Computed values

* Ta<sub>2</sub>NbVO<sub>10</sub> (No. 6): DFT (LDA) formation enthalpy -2.97 eV atom⁻¹
* ordered Pd<sub>2</sub>Ge<sub>0.5</sub>Si<sub>0.5</sub> (No. 59): DFT-r2SCAN (remark: doubtful: it includes the strain energy of another functional's geometry) formation enthalpy -0.43 eV atom⁻¹
* TiWO<sub>5</sub> (No. 31): r2SCAN+rVV10 (remark: doubtful: it includes the strain energy of another functional's geometry) formation enthalpy -2.65 eV atom⁻¹
* AlB<sub>3</sub>As<sub>4</sub> (No. 187): PET-OMat-S (machine-learned potential) (remark: doubtful: it includes the strain energy of another functional's geometry) formation enthalpy 0.69 eV atom⁻¹
* Ni<sub>2</sub>PbSn<sub>2</sub>O<sub>8</sub> (No. 166): PBE+U formation enthalpy -1.21 eV atom⁻¹
* Cs<sub>2</sub>AuPBr<sub>6</sub> (No. 123): MS2 (remark: doubtful: it includes the strain energy of another functional's geometry) formation enthalpy -0.92 eV atom⁻¹
* Co<sub>2</sub>NiCu (No. 8): BLYP (remark: doubtful: it includes the strain energy of another functional's geometry) formation enthalpy 0.13 eV atom⁻¹
* Mg<sub>2</sub>SnSiAs<sub>4</sub> (No. 82): DFT-PBEsol formation enthalpy -0.28 eV atom⁻¹
* KAgGeF<sub>6</sub> (No. 216): DFT-PBE formation enthalpy -2.27 eV atom⁻¹
* Al2TeSe (R3m): vdW-DF-C09 formation enthalpy -0.51 eV atom⁻¹
* CuSbCl4 (C2/m): r2SCAN+D3(BJ)-ATM formation enthalpy -0.78 eV atom⁻¹
* TiCu (No. 156): DFT-r2SCAN (remark: doubtful: it includes the strain energy of another functional's geometry) formation enthalpy 0.13 eV atom⁻¹ [lab value: TiCu (P4/nmm): formation enthalpy = -0.0995 eV/atom (powder, high-temperature calorimetry)]